First-principles data

1. gallium aluminum arsenide (Ga3Al2As5) (R3m, #160), (11-20) slab, 4.1 Å thick film: PBE+D3(BJ) (remark: doubtful: it includes the strain energy of another functional's geometry) surface energy σ 0.74 J/m2
2. Li3LaPSb (P3m1), (11-20) surface, 8.9 Å film: PET-MAD-S 1.6 (machine-learned potential) surface energy σ 0.75 J/m2
3. Ni2Co2SiGe (Pm, #6), Ni-site Pt (Pt_Ni) (next to 5 Co, 2 Ge, 3 Ni and 3 Si), doped with 12.5% platinum: DFT (PBE) a-axis lattice constant 5.151 angstrom, lattice parameter b 3.769 angstrom, unit-cell edge length c 7.171 angstrom, mean dopant-site bond length (CN = 13) 2.642 angstrom, volume change per atom 2.383 %
4. gallium arsenide (GaAs) (I-4m2, #119), Ga-site Cd (Cd_Ga), -3% (001) epitaxial strain, dopant fraction 1/16: DFT (PBEsol) (remark: doubtful) energy of substitution 1.08 eV
5. Pt2Mo-type Ni2V(010) slab, 8.8 Å thick film: optB86b-vdW (remark: doubtful: it includes the strain energy of another functional's geometry) surface energy σ 3.23 J/m2
6. HfSeTe (P3m1, #156), two-dimensional crystal, 5 layers thick: rev-vdW-DF2 (remark: doubtful: it includes the strain energy of another functional's geometry) cleaving energy 0.34 J/m2
7. w-BN (P63mc), (11-20) surface, 5.1 Å film: SCAN calculated Eg^dir 4.486 eV; vs measured: BN (hexagonal (layered), P63/mmc): smallest direct gap 6.42 eV (film, 300 K, photocurrent excitation spectroscopy)
8. tetragonal SiS2 (I-42d), (110) surface, 5.7 Å film: DFT (LDA) E_vac − E_CBM 4.73 eV